Calculated properties

compound & symmetry & case & method & result & observed \\
\hline
LiTaN2 & I-42d & using the LiVN2 cell parameters & r²SCAN & wavenumber of the lowest-lying optical phonon at the Brillouin zone centre (negative if imaginary) 190.9 cm-1; average ε_∞ 6.122; n_avg (long-wavelength limit, mean over directions) 2.474; birefringence (n_e − n_o) 0.153 & - \\
LaCuO3 & R-3c & - & DFT-LDA & mean atomic volume 11 Å3/atom & volume = 11.54 Å³/atom (diffraction) \\
MgCo & P4/mmm & - & HSEsol & density of states within about 0.2 eV of the Fermi energy 0.448 states/eV per atom; spin polarisation of the electronic states near the Fermi level -36.85 %; highest spin moment of any atom 1.743 Bohr magnetons & - \\
Zn5HgS2Te4 & P3m1 & - & Stillinger-Weber (force field) & C44 22.30 GPa; Poisson's ratio ν_H in the Hill approximation 0.359; v_L (polycrystal) 4.265 km/s; isotropic aggregate V_S 2.000 km/s; Debye temperature Θ_D from the average sound velocity 226.4 K & - \\